HSE06@PBE predicts that a neutral vacancy on the oxygen sublattice (VO) (next to 6 Mg) in Mg₂ZnO₃ (P3̄m1) (24 atoms per supercell) has a calculated widest band gap in the vicinity of the Fermi level of 2.081 eV and a calculated E_LUMO − E_HOMO of 1.944 eV.
In the lab, HfSiO4 (amorphous) shows a band gap of 6.0 eV. DFT (PBEsol) predicts that HfSiO4 (F-43m) has a calculated widest band gap in the vicinity of the Fermi level of 4.915 eV and a calculated E_LUMO − E_HOMO of 4.915 eV.
DFT (PBE) gives nitrogen incorporated on the carbon sublattice (NC) (site 6 of 6) in SnSi₅C₆ (P3m1) (5.56% N doping) a calculated widest band gap in the vicinity of the Fermi level of 1.408 eV and a calculated E_LUMO − E_HOMO of 0.000 eV.
optB88-vdW gives tellurium incorporated on the iodine sublattice (TeI) in CsKHI (P4mm) (1 in every 8 substituted) a calculated widest band gap in the vicinity of the Fermi level of 3.292 eV and a calculated E_LUMO − E_HOMO of 0.000 eV.
In the lab, undoped Na2ZnSe2 (Ibam) shows a band gap of 2.9 eV (powder, diffuse reflectance). DFT (PBE) predicts that nitrogen incorporated on the selenium sublattice (NSe) in Na₂ZnSe₂ (Ibam) (25% N doping) has a calculated widest band gap in the vicinity of the Fermi level of 1.038 eV and a calculated E_LUMO − E_HOMO of 0.124 eV.
In the lab, CrF3 (R-3c) shows an ordered moment of 3 μB (for Cr, 4.2 K). r2SCAN0 predicts that chromic fluoride (CrF₃) (R3̄c) has a calculated widest band gap in the vicinity of the Fermi level of 6.378 eV, a calculated E_LUMO − E_HOMO of 6.378 eV and a largest local spin magnetic moment μ_spin of 2.455 μB.
Experiment gives undoped AgInO2 (α, delafossite, R-3m) a band gap of 1.92 eV. PW91 gives a neutral vacancy on the oxygen sublattice (VO) in delafossite silver indium oxide (28 atoms per supercell) a calculated widest band gap in the vicinity of the Fermi level of 1.010 eV and a calculated E_LUMO − E_HOMO of 1.010 eV.
r2SCAN meta-GGA predicts that HfZrSi2O8 (I-4m2) has a calculated widest band gap in the vicinity of the Fermi level of 5.314 eV and a calculated E_LUMO − E_HOMO of 5.314 eV.
DFT (PBE) gives cadmium incorporated on the gallium sublattice (CdGa) (3-fold site) in Ga₂CS (P3m1) ((0001) biaxial strain ε_∥ = +2% (ordered-cell indexing), 5.56% Cd) a calculated widest band gap in the vicinity of the Fermi level of 0.650 eV and a calculated E_LUMO − E_HOMO of 0.000 eV.
rSCAN predicts that aluminum incorporated on the tin sublattice (AlSn) (site 1 of 4) in GeSn₂N₄ (Pm) (25% Al doping) (remark: doubtful: the moment doesn't fit the electron count, so bands are partly filled on this k-mesh) has a calculated widest band gap in the vicinity of the Fermi level of 0.746 eV and a calculated E_LUMO − E_HOMO of 0.000 eV.
When undoped AgCl (Fm-3m) is measured, the band gap is 3.0 eV. revTPSS gives bromine incorporated on the chlorine sublattice (BrCl) in rock-salt silver monochloride (Fm3̄m) (1 in every 16 substituted) a calculated widest band gap in the vicinity of the Fermi level of 0.890 eV and a calculated E_LUMO − E_HOMO of 0.890 eV.
When undoped Ga0.5In0.5As (alloy, F-43m) is measured, the band gap is 0.81 eV. HSE06+D3(BJ) predicts that a neutral indium-on-gallium antisite defect (InGa) (site 1 of 3) in InGaAs₂ (P1) (24 atoms per supercell) has a calculated widest band gap in the vicinity of the Fermi level of 0.676 eV and a calculated E_LUMO − E_HOMO of 0.676 eV.
rev-vdW-DF2 predicts that Mg₂CdZnTe₄ (P3m1) has a calculated widest band gap in the vicinity of the Fermi level of 1.098 eV and a calculated E_LUMO − E_HOMO of 1.098 eV.
DFT (PBEsol) predicts that a neutral niobium-on-lithium antisite defect (NbLi) (site 1 of 2) in Li₂TaNbO₆ (R3) (40 atoms per supercell) has a calculated widest band gap in the vicinity of the Fermi level of 2.574 eV and a calculated E_LUMO − E_HOMO of 0.345 eV.
HSE06@PBE predicts that Mg3ZnO4 (Cmmm) (under -1% of biaxial strain in the (001) plane ({110} on the underlying cubic axes)) has a calculated widest band gap in the vicinity of the Fermi level of 5.399 eV and a calculated E_LUMO − E_HOMO of 5.399 eV.
r2SCAN meta-GGA gives Si substituting for As in In2PAs (P-4m2) (1 in 8) a calculated widest band gap in the vicinity of the Fermi level of 0.521 eV and a calculated E_LUMO − E_HOMO of 0.000 eV.